At the r2SCAN+rVV10 level, monoclinic Sb2Se3 (P2_1/c, #14) shows a bulk modulus K of 20 GPa. When Sb2Se3 (Pnma) is measured, the bulk modulus is 32.7 GPa (powder, pressure-volume equation of state).
At the r2SCAN+rVV10 level, monoclinic AlK2P2S7 (C2/m, #12) shows an avg. Bader charge (K) of 0.85 e, an avg. Bader charge (Al) of 2.36 e, an avg. Bader charge (P) of 1.52 e and an avg. Bader charge (S) of -1.01 e.
According to r²SCAN, orthorhombic SnInMgY (Pmmm, #47) has a small-sphere absorption in water over the 400–700 nm range of 16 μm²/μm³ and a small-sphere absorption in water over the 700–1350 nm range of 4.9 μm²/μm³.
At the r2SCAN+U level, trigonal Ta2NiBa3O9 (P-3m1, #164) shows a site-averaged Ni spin moment (incl. induced contributions) of 2 Bohr magnetons.
At the r²SCAN level, monoclinic Zn2Mg3Ca4 (C2/m, #12) shows a colour parameter L* of 89, an a* of -1, a b* value of 5 and a metric chroma C*ab of 5.
According to r²SCAN, hexagonal Ga4LaSr (P6/mmm, #191) has a Sr 4d contribution to N(EF) in states per eV per Sr atom of 0.22, a La 5d contribution to N(EF) in states per eV per La atom of 0.54, a La 4f contribution to N(EF) in states per eV per La atom of 0.053, a Ga 4s contribution to N(EF) in states per eV per Ga atom of 0.004 and a Ga 4p contribution to N(EF) in states per eV per Ga atom of 0.19.
According to r2SCAN+rVV10, C14H17N3O2 (C2) has a C 2p PDOS per atom integrated over occupied states of 2.9, a centre of gravity of the occupied C 2p states with respect to the top of the valence band of -4.80 eV, a H 1s PDOS per atom integrated over occupied states of 0.7, a centre of gravity of the occupied H 1s states with respect to the top of the valence band of -5.20 eV, an O 2p PDOS per atom integrated over occupied states of 4.6 and a centre of gravity of the occupied O 2p states with respect to the top of the valence band of -3.77 eV.
According to r2SCAN+rVV10, triclinic CdN4H10S2O8 (P-1, #2) has an elastic stiffness C11 of 84.4 GPa, an elastic stiffness C12 of 38.2 GPa, an elastic stiffness C13 of 26.4 GPa, an elastic stiffness C22 of 54.7 GPa, an elastic stiffness C23 of 27.3 GPa and an elastic stiffness C33 of 71.1 GPa.
At the r²SCAN level, tetragonal AuPt2Y (I-4m2, #119) shows a Pt–Au nearest-neighbor distance of 2.88 Å and an Y–Pt nearest-neighbor distance of 2.88 Å.
At the r²SCAN level, tetragonal MgScY2 (P4mm, #99) shows a Sc–Mg nearest-neighbor distance of 3.14 Å, an Y–Mg nearest-neighbor distance of 3.34 Å and an Y–Sc nearest-neighbor distance of 3.40 Å.
At the r2SCAN+rVV10 level, La2Te3 (Pnma) shows a centre of gravity of the occupied Te 5p states with respect to the top of the valence band of -2.12 eV.
At the r2SCAN+rVV10 level, Sr4CeTh3P8 (R-3m) shows a Vzz(Th) of 9.41 ×10²¹ V/m², a (Vxx − Vyy)/Vzz at the Th site of 0.05, a magnitude of the Th quadrupole coupling constant of 708 MHz and a Th NQR frequency ν_NQR (highest line) of 212 MHz.
At the r²SCAN level, Pd3AgAu2 (Cmmm) shows a plasma frequency ωp of 6.01 eV, a root-mean-square Fermi velocity of 7.24 ×10⁵ m/s, a product of electrical resistivity ρ and carrier mean free path λ of 10.8 ×10⁻¹⁶ Ω m², a smallest intraband plasma frequency of 5.63 eV, a Drude plasma energy (maximum over directions) of 6.23 eV and a ρ0λ along the best axis of 9.76 ×10⁻¹⁶ Ω m².
According to r²SCAN, tetragonal SnMgTm (I4/mmm, #139) has a density of states at the Fermi level of 0.30 per eV per atom.
According to r2SCAN+rVV10, cubic GdKCs2I6 (Fm-3m, #225) has a centre of gravity of the occupied Gd 4f states with respect to the top of the valence band of -4.27 eV, an I 5p PDOS per atom integrated over occupied states of 5.5 and a centre of gravity of the occupied I 5p states with respect to the top of the valence band of -1.04 eV.
At the r2SCAN+rVV10 level, monoclinic UBaTe4 (C2/m, #12) shows a Ba 5p PDOS per atom integrated over occupied states of 6.0, an occupied Ba 5p band center relative to the Fermi level of -13.42 eV, a U 6d PDOS per atom integrated over occupied states of 2.4, a U 5f PDOS per atom integrated over occupied states of 3.0, an occupied U 5f band center relative to the Fermi level of -0.58 eV and a Te 5s PDOS per atom integrated over occupied states of 1.8.